Q: What does PBEsol give for the (11-20) surface plane of rhombohedral MgCd3S2Te2 in R3m, rhombohedral (10.8 Å thin film)?
A: The electron affinity (EA) is 4.15 eV.

Q: What does LDA give for a two-dimensional (2D) nanosheet of trigonal Mg2H2O3 in P-3m1, trigonal (1 ML)?
A: The electron affinity (EA) is 1.19 eV.

Q: What does PBE give for the (11-20) surface plane of trigonal Ga3AlAs3Sb in P3m1, trigonal (4.1 Å thin film)?
A: The electron affinity (EA) is 3.71 eV.

Q: What does PBE give for a sheet of alpha-SnSe in Pnma (2 layers)?
A: The electron affinity (EA) is 3.57 eV.
Measurements on SnSe (orthorhombic (GeS-type, Pnma)) find an electron affinity of 4.03 eV ((100) face, photoemission plus optical absorption).